* ordered Sb2Se0.5S2.5, isolated sheet: PBEsol+D3(BJ) (remark: doubtful) electron affinity χ 4.56 eV
* ordered In0.75Ga0.25Te (100) surface [I-42m, tetragonal], 8.2 Å thin film: PBE (remark: doubtful: it includes the strain energy of another functional's geometry) specific surface energy 0.13 J m-2
* Co4CuSi7 [P-43m, cubic]: MACE-MPA-0 (machine-learned potential) shear modulus (VRH average) 44.75 GPa, VRH-averaged elastic modulus E 123.6 GPa, highest Γ-point phonon frequency of the simulation cell 347.6 cm^-1, alloy formation enthalpy from the Fm-3m parent compounds CoSi2 and CoCu2 -34.32 meV atom⁻¹
* Cu3AlIn2O6 [C2/m], (010) surface, 4.7 Å film: PBEsol average nearest-neighbor distance ⟨d_NN⟩ 1.864 Å, z_max − z_min of the slab's atomic positions 3.026 Å, min. internuclear distance 1.796 Å
* TaV5N6 [P-62m]: WC DOS within ~0.4 eV of E_F 0.371 states/eV per atom
* B2Al2AsPSb2 [R3m, rhombohedral]: MACE-MPA-0 (machine-learned potential) E_f -0.02 eV per atom
* NaIn [Pm-3m]: PBE volume 27.3 Å3/atom [observed: NaIn (Fd-3m): volume 24.63 Å³/atom (diffraction)]
* Cd4HgS5 [R3m]: Stillinger-Weber (force field) lowest zone-centre optic mode frequency (negative when imaginary) 44.42 cm^-1
* PtNiGeSi (100) surface [P21, monoclinic], 4.9 Å thin film: r2SCAN (remark: doubtful: it includes the strain energy of another functional's geometry) specific surface energy 0.67 J m-2
* SnPb3CGe3 [Amm2, orthorhombic]: MACE-MPA-0 (machine-learned potential) Debye temperature from elastic constants 169.5 K
* MgCdGa4O8 [R3m]: GFN1-xTB (tight binding) B_0 98 GPa
* CoNiTi2O6 [R3, rhombohedral], Fe replacing Co (Fe_Co), sublattice concentration 1/4: PBE total spin moment m_s of the cell 21 μ_B, largest local magnetic moment (spin contribution) 3.487 μ_B
* FeCo2Ni2 [C2/m, monoclinic]: MEAM (force field) lowest zone-centre optic mode frequency (negative when imaginary) 146.8 cm^-1
* SnSiO4 [Cmmm], (010) surface, 6.5 Å film: PW91 ionization energy 7.78 eV
* Mo2WS3Te3, isolated sheet: PET-OMAD-S (machine-learned potential) (remark: doubtful: the cell and its end members may not have kept one structure) ΔE_mix vs. isostructural 2D WSTe and 2D MoSTe -2.099 meV atom⁻¹
* NiTi2 [Fm-3m, cubic]: MACE-MPA-0 (machine-learned potential) E_f 0.03 eV per atom [observed: NiTi2 (Fd-3m): formation enthalpy -75.8 kJ/mol (give or take 0.018, by solution calorimetry)]